Simulation summary

ReSeTe₃Ti (P3m1)
functional: rVV10
electronic DOS in a window of about ±0.2 eV centered on the Fermi energy: 0.660 states/eV per atom
spin polarization ratio near the Fermi energy: 1.65 %

S₈SnVWZr (P1̄)
functional: SevenNet-l3i5 (machine-learned potential)
formation enthalpy: -0.75 eV/atom

Ba3SrSn2S8 (C2)
functional: PBEsol
ε_∞ (isotropic average): 5.404
long-wavelength index of refraction (isotropic average): 2.325

Ga₃TiV₂ (Cmmm), +2.4% strain applied along the [010] axis
functional: r2SCAN
lowest zone-center optical phonon frequency (negative if imaginary): 171.7 cm^-1

AgAl₂Sc₃ (P4/mmm)
functional: PBEsol
lowest zone-center optical phonon frequency (negative if imaginary): 94.31 cm^-1

In₃Pd₂Pt (P3̄m1)
functional: PBEsol
formation enthalpy: -0.49 eV/atom

Al3BN2P2 (P-4m2), at 4 GPa
functional: r2SCAN
calculated lowest direct bandgap: 0.754 eV

CaMgTe₂ (P4/mmm)
functional: r2SCAN+SOC
formation enthalpy: -1.40 eV/atom

ordered In₀.₂₅Al₀.₇₅As₀.₂₅Sb₀.₇₅ (Cm), under 1 GPa
functional: r2SCAN
remark: without LO-TO splitting
ω_max(Γ): 354 cm^-1

wurtz-stannite Cu₂MgS₄Si, (001) plane strained biaxially by +1.5%
functional: PET-MAD-S 1.6 (machine-learned potential)
average volume per atom: 19.0 Å3/atom
expt.: unstrained Cu2MgS4Si (Pmn21): volume 18.83 Å³/atom (293 K, diffraction)

Br₂I₂In₂Pb (C2/m)
functional: PET-MAD-S 1.6 (machine-learned potential)
formation enthalpy: -0.87 eV/atom

CdAg2SnTe4 (I-42m)
functional: PBEsol
remark: without LO-TO splitting
ω_max(Γ): 179 cm^-1

AgCl₄Cs₅ (I4/mmm), +1.6% strain applied along the [001] axis
functional: HSE06
calculated lowest direct bandgap: 1.883 eV
E_strain: 0.738 meV atom⁻¹
uniaxial stress (tension positive): 0.309 GPa

CN₃TaV₃ (P4mm)
functional: HSE06
formation enthalpy: -0.87 eV/atom

Co₂CrNi₂ (C2/m)
functional: r2SCAN
remark: doubtful
magnetic moment: 0.40 μB per atom

half-Heusler AsCoZr
functional: WC
harmonic mean of the directional hole effective masses: 1.261 m_e

Rb2NaAsCl6 (Fm-3m)
functional: r2SCAN
energy at which optical absorption first reaches 10 per micrometre: 3.682 eV
R at 589 nm: 10.99 %
refractive index at a wavelength of 589 nm: 1.992
extinction coefficient at 589 nm: 0.000
refractive index at a wavelength of 193 nm: 1.563
extinction coefficient at 193 nm: 1.083

Li₅O₅Ta (C2/m)
functional: rev-vdW-DF2
calculated electronic band gap: 3.85 eV

BiF₆Ga (R3̄)
functional: HSE06
calculated lowest direct bandgap: 6.673 eV

ordered AlP₀.₈As₀.₂ (Imm2)
functional: PET-OMAD-S (machine-learned potential)
bulk modulus K: 79 GPa

Ge₂Pt₃ (P3̄m1), lattice fixed to that of Rh₃Ge₂
functional: r2SCAN
out-of-plane (c-axis) ρλ product: 8.514 10⁻¹⁶ Ω m²

AsBaO₃ (R3m)
functional: PBEsol
formation enthalpy: -1.92 eV/atom

LaNaO₄V (P4/nmm), -0.75% strain applied along the [001] axis
functional: SevenNet-0 (machine-learned potential)
remark: not the ground state
E_strain: 0.156 meV atom⁻¹
uniaxial stress (tension positive): -0.490 GPa

stannite CuGaS₄Zn₂
functional: r2SCAN+D3(BJ)
formation enthalpy: -0.90 eV/atom